Simulation summary

crystal; space group; system; theory; remark; result; experiment
K2Si; R-3m, no. 166; (01-18) surface; r2SCAN+rVV10; -; work function 2.3 eV; -
Ga7InSe20; Cm, no. 8; -; rev-vdW-DF2; -; magnetization M 0.0 Bohr magnetons per atom; -
MnNb2O6; Pbcn; -; r2SCAN+rVV10; -; "ρ 5.37 g/cm3; decomposition energy ΔEd (compound minus competing phases) -59 meV per atom; cohesive energy per atom 6.59 eV atom⁻¹"; density 5.316 g/cm³ (columbite, X-ray density)
Y3Tl; Pm-3m; (100) surface; DFT-r2SCAN; on the YTl side of (100), with the saddle 0.08 eV below the gas; NH3 dissociation barrier starting from the gas-phase molecule at the r2SCAN level 0.00 eV; -
Hg2CdTe3; Cc; interstitial F; r2SCAN+rVV10; -; "interstitial fluorine binding energy 2.20 eV; change in cell volume induced by one extra fluorine atom -4.2 Å³; change in the cell's net magnetic moment due to a single fluorine interstitial 0.00 μB"; -
Zn5Ca2Si; Cmcm, no. 63; (041) surface; DFT-r2SCAN; -; work function 3.3 eV; -
In9Co4Sc11; Cmmm, no. 65; -; r2SCAN+rVV10; -; "ρ 6.17 g/cm3; decomposition energy ΔEd (compound minus competing phases) -2 meV per atom; cohesive energy per atom 4.26 eV atom⁻¹; D(EF) 0.52 per eV per atom"; -
NiSr2; Pnma, no. 62; -; DFT-r2SCAN; -; bulk elastic modulus 15 GPa; -
Ag5MgSr; I-4m2, no. 119; -; DFT-r2SCAN; -; bulk elastic modulus 66 GPa; -
YLiRb2F6; Fm-3m, no. 225; (111) surface; DFT-r2SCAN; about 1.4 eV more on a face of like energy; "EA (semi-local DFT) -0.50 eV; semi-local DFT ionization potential (IP) 7.59 eV"; -
SnSe; Pnma, no. 62; -; HSE06+D3; -; atomic volume 25 Å^3/atom; SnSe (Fm-3m): volume 27.27 Å³/atom (diffraction)
InBi3Si6O18; P3, no. 143; -; DD-RSH-CAM with spin-orbit coupling; -; computed band gap 5.5 eV; -